Computed values

formula	space group	system	method	remark	result	experiment
hexagonal LuTeH	No. 187	(11$\bar{2}$0) slab, 7.7 Å film	PBEsol	-	E$_{vac}$ − E$_{CBM}$ 3.5 eV	-
orthorhombic Au$_{6}$Ag$_{5}$Ge	No. 71	-	r2SCAN	-	D(E) averaged from about 0.4 eV below to about 0.4 eV above E$_{F}$ 0.284 states/eV per atom	-
orthorhombic Rb$_{2}$GeClI$_{2}$Br	No. 71	-	r2SCAN	-	enthalpy of formation -1.4 eV atom⁻¹	-
orthorhombic dibarium silicide	No. 62	(0 1 0) slab, 5.3 Å film	r²SCAN+SOC	doubtful: it includes the strain energy of another functional's geometry	surface energy σ 0.4 J/m2	-
hexagonal Ni$_{2}$AuIn	No. 183	(10$\bar{1}$0) slab, 5.8 Å film	PBEsol	-	theoretical electronic band gap 0.0 eV	-
cubic Ba$_{2}$HfMoO$_{6}$	No. 225	neutral missing barium atom, 40-atom cell	optB88-vdW	-	D(E) averaged from about 0.4 eV below to about 0.4 eV above E$_{F}$ 0.455 states/eV per atom; net μ$_{spin}$ per cell 0.001 μB; maximum site-projected spin moment 0.000 μB	-
chalcopyrite-type CuPN$_{2}$	-	platinum atom occupying a copper lattice site, 1 in 8	r2SCAN	-	lattice parameter a 4.508 angstrom; lattice constant c 7.671 angstrom; ⟨d$_{NN}$⟩ (dopant site, 4-fold coordination) 2.187 angstrom; relative change in mean atomic volume 1.881 %	-
monoclinic RbVOBr$_{4}$	No. 5	neutral hydrogen interstitial defect, 28-atom cell	r²SCAN+D3(BJ)	-	net μ$_{spin}$ per cell 1 μB	-
Sc4TaPN4	Immm	-	MACE-MPA-0 (machine-learned potential)	-	cell volume per atom 12 Å³ per atom	-
tetragonal PtCu$_{3}$	No. 139	(1 0 0) slab, 7.4 Å film	HSE06	doubtful: it includes the strain energy of another functional's geometry	surface energy σ 1.6 J/m2	-
hexagonal Y$_{3}$Ir$_{2}$In$_{4}$	No. 174	-	r2SCAN	-	D(E) averaged from about 0.4 eV below to about 0.4 eV above E$_{F}$ 0.530 states/eV per atom	-
orthorhombic Hf$_{2}$TiMoN$_{2}$	No. 38	oxygen atom occupying a nitrogen lattice site (next to 4 Hf, 1 Mo and 1 Ti), 1 in 8	PBEsol	-	D(E) averaged from about 0.4 eV below to about 0.4 eV above E$_{F}$ 0.565 states/eV per atom	-
monoclinic ordered Cs$_{0.5}$Rb$_{1.5}$CuAs	No. 6	neutral cesium antisite on the rubidium site (next to 4 As, 2 Cs, 4 Cu and 4 Rb), 32-atom cell	TPSSh	-	theoretical largest E$_{g}$ near the Fermi energy 1.586 eV; theoretical E$_{LUMO}$ − E$_{HOMO}$ 1.586 eV	-
tetragonal ZrCo$_{4}$P$_{2}$	No. 136	(0 0 1) slab, 5.2 Å film	PBEsol	-	work function φ 4.5 eV	-
rhombohedral silver gallium ditelluride	No. 160	(11$\bar{2}$0) slab, 11.1 Å film	HSE06	-	theoretical electronic band gap 0.9 eV	bulk AgGaTe2 (chalcopyrite, I-42d): band gap 1.32 eV (direct)
spinel GeCu$_{2}$O$_{4}$	-	-	r2SCAN	-	maximum site-projected spin moment 0.687 μB	ordered moment 0.89 μB (for Cu, roughly, at 2 K, by neutron diffraction, on a powder)